Computed values

When MnGeO3 (Pbca) is measured, the volume is 12.20 Å³/atom (diffraction). MnGeO₃ ilmenite was studied in SevenNet-0 (machine-learned potential), where its mean atomic volume equals 11 A^3/atom.

Within PET-OMat-S+D3(BJ) (machine-learned potential), ordered Cs₀.₅Rb₀.₅SnBr₃ (P4/mmm, No. 123) (biaxially strained by +2% in the (100) plane) is found to have a mean atomic volume of 41 A^3/atom.

Within rigid-ion Morse (force field), GeTi₂O₆ (C2, No. 5) (remark: doubtful) is found to have a mean atomic volume of 18 A^3/atom.

ordered Zr₀.₅Ti₀.₅As (P3m1, No. 156) (P3m1 configuration, 32% heteroatomic pairs) was studied in PBEsol, where its mean atomic volume equals 18 A^3/atom.